First-principles data

crystal & space group & case & observed & functional & result \\
\hline
quartz-type gallium orthophosphate & - & uniaxial [112̄0] strain of -1.5%, laterally clamped & unstrained GaPO4 (P3121): band gap 7.1 eV & DFT-PBE & theoretical minimum vertical band gap 4.539 eV \\
ordered In₀.₆Al₀.₄As & Imm2, No. 44 & - & - & DFT-PBEsol & compression modulus 62 GPa \\